Computed values

We ran DFT-r2SCAN on C1 Si3 (R3m) and found that its atomic volume is 14.7 Å³ per atom.
When magnesium germanium nitride (P3m1) (+1% biaxial strain in the (0001) plane) is calculated with DFT (LDA), the calculated smallest direct gap is 0.274 eV. Experiment gives MgGeN2 (Pna21) a band gap of 4.28 eV (film, optical transmittance).
When As1 Br1 Mg2 (R3m) (at 6 GPa) is calculated with PET-OMat-S (machine-learned potential), the lowest optical-branch frequency at the BZ center (negative for an imaginary mode) is 50.65 1/cm.
When SnTiN2 (tin titanium nitride) (R-3m) (at 15 GPa) is calculated with DFT-r2SCAN, the average electron speed at the Fermi level is 2.701 10⁵ m/s.